Calculated properties

zinc-blende SiGe, neutral Ge on the Si site, 32-atom cell, Si-rich; DFT-PBE (remark: doubtful: it includes the strain energy of another functional's geometry); defect formation energy: -0.1 eV
theta-TaN (P-6m2), (11-20) surface, 8.8 Å film; DFT-PBEsol; surface energy: 3.5 J/m2
monoclinic Mg$_3$Zn$_3$Te$_2$Se$_4$ (Cm); revPBE; computed band gap: 1.7 eV
rhombohedral TaVC$_2$ (R$\bar{3}$m); DFT-r2SCAN; volume: 10 Å³/atom
hexagonal Ag$_3$Au$_3$Sn$_2$ (P$\bar{6}$m2), In substituting for Sn (site 2 of 2), 1 in 6; DFT (LDA) (remark: doubtful); density of states within about 0.4 eV of the Fermi level: 0.272 states/eV per atom
cubic Li$_2$AuGa (F$\bar{4}$3m); DFT-PBEsol; lattice constant a: 6.173 Å; vs measured: a = 6.188 Å
rhombohedral ScIn$_2$GaO$_6$ (R3); DFT (LDA); energy of formation: -2.5 eV/atom
(11$\bar{2}$0)-oriented rhombohedral Ga$_4$P$_2$AsSb surface (R3m), 8.0 Å film; DFT-r2SCAN; electron affinity: 4.0 eV
monoclinic Cd$_2$ZnCl$_6$ (C2/m); PBE+D3(BJ); mean electron mass: 0.37 m_e
In2GaP3 (I-4m2); DFT-r2SCAN; computed smallest direct gap: 1.291 eV
InAlGa3N5 (P2/m); MACE-MPA-0+D3(BJ) (machine-learned potential); energy of formation: -0.3 eV/atom
4H-tin(IV) sulfide, 2D sheet, 3 layers; HSE06@PBE; ionization energy: 7.2 eV; vs measured: SnS2 (P-3m1): ionisation energy 6.54 eV
galena (lead(II) sulfide), (110)-oriented surface, 16.7 Å film; HSE06@PBE; electron affinity: 3.5 eV; vs measured: PbS (Fm-3m): electron affinity 4.6 eV (300 K)
InSb, (110) film, about 12 Å thick; DFT-PBEsol; electron affinity: 4.1 eV
HfTi2N2O (I4mm); DFT-PBEsol; volume: 10 Å³/atom
monoclinic GeSi$_7$ (Pm), P substituting for Ge, 1 in 4; DFT-r2SCAN; lattice constant a: 6.328 Å; lattice constant b: 3.839 Å; lattice constant c: 6.655 Å; mean distance from the doped site to its 4 nearest neighbours: 2.339 Å; change in volume per atom: -0.890 %